Calculated properties

formula	symmetry	system	functional	remark	result	measured
Al2Ti	Fm-3m, No. 225	(111) facet, 17.8 Å thick film	GGA-PBE	-	work function φ 4.44 eV	-
ZrO2	Pca21	(100) surface, 8.0 Å film	revPBE	-	E_vac − E_CBM 3.02 eV	ZrO2 (phase not stated): electron affinity 2.4 eV
Nb2CN	Imm2	B substituting for C, 25% B	GGA-PBEsol	-	DOS within ~0.4 eV of EF 0.585 states/eV per atom	-
Sr4Hf3ZrO12	P4/m	-	GGA-PBEsol	-	effective mass of electrons 0.65 m₀	-
Li4Ag2InBi	R3m	(11-20) surface, 7.0 Å film	GGA-PBEsol	-	DOS within ~0.2 eV of EF 0.293 states/eV per atom	-
Pb4CdSTe4	R3m, No. 160	(11-20) facet, 6.6 Å thick film	SCAN	-	E_vac − E_CBM 4.32 eV	-
NaLi2Ga3S3Se3	P31m, No. 157	-	RPBE	doubtful	hole effective mass (harmonic mean over directions) 0.514 m₀	-
Ta2Si	I4/mcm, No. 140	germanium replacing silicon, 1/8 substitution	GGA-PBE	-	DOS within ~0.4 eV of EF 0.578 states/eV per atom	-
L10 MnGa	P4/mmm	(110) surface, 7.7 Å film	AM05	-	DOS within ~0.2 eV of EF 0.923 states/eV per atom; spin polarisation near the Fermi level -11.95 %; largest on-site spin moment 3.143 μ_B	-
MnPdNiAl	P4mm	-	WC	-	net spin moment 1.07 Bohr magnetons per atom	-
α-Sr2VO4	I4/mmm, No. 139	(001) facet, 18.9 Å thick film	r²SCAN	-	DOS within ~0.2 eV of EF 0.322 states/eV per atom; spin polarisation near the Fermi level 98.08 %; largest on-site spin moment 1.015 μ_B	-
GeSb2S4	R3m, No. 160	neutral sulfur vacancy (site 4 of 4), 28-site supercell	r²SCAN+rVV10	-	calculated widest DOS gap near the Fermi level EF 0.216 eV; calculated electronic gap between occupied and empty levels 0.216 eV	-
Si5Ge3	P-43m, No. 215	-	GGA-PBEsol	doubtful: it includes the strain energy of another functional's geometry	ΔH_mix from the Fd-3m end members Ge and Si 13.59 meV/atom	-
SnGe3Se4	Pm-3m, No. 221	-	r²SCAN+rVV10	-	calculated energy band gap 0.00 eV	-
NbSSe	P6_3mc, No. 186	-	LDA	-	DOS within ~0.2 eV of EF 0.910 states/eV per atom	-
CrSiS3	-	sheet	HSE	not the ground state; doubtful: the step to a band edge, which was taken from another method's bands, may not hold here	E_vac − E_CBM 4.51 eV	-
SnGeS2Se2	Cm, No. 8	two-dimensional crystal, 1-layer-thick film	LDA	-	E_vac − E_CBM 5.89 eV	-
HfTiMo2Si4	C2/m, No. 12	-	GGA-PBEsol	-	DOS within ~0.4 eV of EF 0.397 states/eV per atom	-
Ca3Au3PSb2	P-6	-	GGA-PBEsol	-	DOS within ~0.4 eV of EF 0.140 states/eV per atom	-
Ag5HgSbO6	P-31c, No. 163	neutral antimony-on-silver antisite defect (3-fold site), 26-site supercell	GGA-PBE	-	calculated electronic gap between occupied and empty levels 0.015 eV	-
NiCuZn2	Pmmm, No. 47	neutral zinc vacancy, supercell size: 32 atoms, reference: pure elements	r²SCAN	doubtful: it includes the strain energy of another functional's geometry	E_form 1.45 eV	-
CoNi2Si6	P-3m1, No. 164	(10-10) facet, 6.6 Å thick film	LDA	-	calculated energy band gap 0.00 eV	-
SiGe5N8	Cc, No. 9	sulfur replacing nitrogen (site 6 of 8), 1/16 substitution	r²SCAN	doubtful: the cell isn't fully relaxed	substitution energy 2.79 eV	-
Ni3Al4	C2/m	(001) surface, 9.1 Å film	GGA-PBEsol	-	mean NN distance 2.374 Å; vertical distance between the film's topmost and bottommost nuclei 7.391 Å; separation of the closest pair of atoms 2.338 Å	-
Nb5Te4	I4/m, No. 87	neutral tellurium self-interstitial, 27-site supercell	GGA-PBE	-	DOS within ~0.4 eV of EF 0.619 states/eV per atom	-
Hg	P6/mmm, No. 191	(11-20) facet, 11.2 Å thick film	GGA-PBE	-	surface energy 0.10 J m-2	-
ZrCuSiP	P4/nmm, No. 129	-	GGA-PBEsol	-	unit-cell edge length a 3.563 Å; lattice parameter c 9.356 Å	a = 3.567, c = 9.446 Å
HfZrV2H8	R-3m, No. 166	-	GGA-PBE	doubtful	net spin moment 0.22 Bohr magnetons per atom	-
Sb2SeTe2	R3m, No. 160	two-dimensional crystal, thickness of 2 layers	r²SCAN+rVV10	doubtful	E_vac − E_CBM 3.99 eV	-
YCo2Ge2	I4/mmm, No. 139	(100) facet, 3.9 Å thick film	GGA-PBEsol	-	surface energy 1.83 J m-2	-
ScAlSb2	R3m, No. 160	-	GGA-PBE	doubtful	static dielectric constant 14.2	-
BaGa4Se7	Pc	Sb substituting for Se (site 7 of 7), 1 in 14	HSE06+D3(BJ)	doubtful	net spin magnetic moment per cell 0.000 μ_B; largest on-site spin moment 0.000 μ_B	-